[DFT (r2SCAN)] SbTe in P-3m1, trigonal: width of the hyperbolic range of photon energy = 0.00 eV, chroma C* = 2, lightness L* = 90, redness a* = -1, yellowness b* = -2, share of sunlight that a flat surface absorbs = 28 %
[r²SCAN+rVV10] PbTa2Te4 in R-3m: share of sunlight that a flat surface absorbs = 60 %, plasmonic quality −ε1/ε2 at 633 nm = 0.00, reflectance at 633 nm = 34 %, contrast of the reflectance between polarisations at 633 nm = 7 points
[hybrid DFT (HSE06)] CuGaSi2As4 in I-42m, tetragonal: calculated band gap = 0.60 eV
[r²SCAN+rVV10] Ba2Ca2P2O in I4/mmm, tetragonal: formation energy = -1.94 eV per atom
[DFT (r2SCAN)] RaPH in P4/nmm: density = 5.99 g/cm³, energy above competing phases = 101 meV/atom, cohesive energy = 3.11 eV/atom
[the learned potential PET-MAD, at its own relaxed structure and not DFT's] Lu3IrAs2 in P-3m1: volume in a learned potential, at its own relaxed structure = 22.17 Å³ per atom, formation energy in a learned potential, at its own relaxed structures = -1.240 eV per atom, energy above rivals in a learned potential, at its own relaxed structures = 234 meV per atom
[DFT (r2SCAN)] CsCoTi2O6 in P-31m, trigonal: magnetic moment = 0.00 μB per atom
[DFT (r2SCAN)] YP2O6F in C2/m: magnetic moment = 0.00 μB per atom
[DFT (r2SCAN)] TiTaRu2 in R-3m: density = 11.87 g/cm³, cohesive energy = 6.91 eV/atom, states at Fermi level = 0.832 per eV per atom
[DFT (r2SCAN)] iodosodalite (Na4Al3Si3O12I): formation energy = -2.87 eV per atom
[r²SCAN+rVV10] NaSnAs in P63mc, hexagonal: density = 4.47 g/cm³, energy above competing phases = -23 meV/atom, cohesive energy = 2.97 eV/atom
[DFT (r2SCAN)] LiPdAl2 in Fm-3m, cubic: volume = 14.0 Å³ per atom; vs observed: volume 13.81 Å³/atom (diffraction)
[DFT (r2SCAN)] BaBi2S4 in Pnma, orthorhombic (remark: without LO-TO splitting): highest zone-center phonon = 295 cm⁻¹
[DFT (r2SCAN)] Mg3Pd2AgH3 in Pmmm: density = 5.93 g/cm³, energy above competing phases = 77 meV/atom, cohesive energy = 2.91 eV/atom, states at Fermi level = 0.19 per eV per atom
[DFT (r2SCAN)] alpha-Rh2As: phonon-limited resistivity at 300 K along the best direction in r2SCAN = 4.54 μΩ cm, ratio of the highest to the lowest resistivity by direction in r2SCAN = 1, phonon-limited resistivity at 77 K by Ziman's formula in r2SCAN = 0.69 μΩ cm, rise of the phonon-limited resistivity with temperature at 300 K in r2SCAN = 0.36 % per K, Drude lifetime of the electrons at 300 K = 27.1 fs, plasma energy in r2SCAN = 6.31 eV
[r²SCAN, static, by perturbation theory] CaHSeI in P63mc, hexagonal: largest static d for like polarisations = 3.51 pm/V, powder-averaged static d = 1.64 pm/V
[PBEsol with the coupling to phonons] LaInSn2 in P4/mmm, tetragonal: Sommerfeld coefficient γ = 7.14 mJ/(mol K²)
[linear response in PBEsol] Ti6AuIn in Pm-3, cubic: electron-phonon coupling λ = 0.50
[DFT (r2SCAN)] Mg5CuAg3 in P-31m, trigonal: magnetic moment = 0.00 μB per atom
[DFT (r2SCAN)] Ba2BiTaO6 in R-3: density = 8.00 g/cm³, energy above competing phases = 8 meV/atom, cohesive energy = 5.88 eV/atom
[DFT (r2SCAN)] BaTi2O5 (barium dititanate) in C2, monoclinic: electronic permittivity = 4.89, lowest optical vibration at Γ = 73 cm⁻¹, highest vibration at Γ, with the longitudinal shift = 888 cm⁻¹, mean frequency of the polar vibrations = 134 cm⁻¹
[r²SCAN+D4] Bi2CdO4 in C2/m: calculated band gap = 2.43 eV
[DFT (r2SCAN)] CoNiSnSb in P3m1, trigonal: phonon-limited resistivity at 300 K = 9.3 μΩ cm
[DFT (r2SCAN)] CaZnBeN2 in P3m1, trigonal: volume = 11.0 Å³ per atom
[DFT (r2SCAN)] TiRuRhIn in R-3m, rhombohedral: volume = 15.4 Å³ per atom
[DFT (r2SCAN)] Li2MgPb3 in P4/mmm: formation energy = -0.24 eV per atom
[DFT (r2SCAN)] KNbN2 in I-42d: density = 3.63 g/cm³, energy above competing phases = 7 meV/atom, cohesive energy = 5.21 eV/atom
[r²SCAN+rVV10] CsRbSnClF3 in Pnma, orthorhombic: calculated least direct gap = 3.05 eV
[DFT (r2SCAN)] ordered Mg0.5Cd0.5CuSb in P-4m2, tetragonal: density = 6.89 g/cm³, energy above competing phases = 26 meV/atom, cohesive energy = 2.79 eV/atom, states at Fermi level = 0.19 per eV per atom
[DFT (PBE)] NaLiBa2Sb2 in Pmmn: magnetic moment = 0.00 μB per atom
[DFT (r2SCAN)] Li3N (lithium nitride) in P6/mmm, hexagonal: formation energy = -0.45 eV per atom; vs observed: formation enthalpy -164.56 kJ/mol (298 K)
[rev-vdW-DF2] SeS2 (selenium disulfide) in P-3m1, trigonal: density = 3.77 g/cm³, energy above competing phases = 206 meV/atom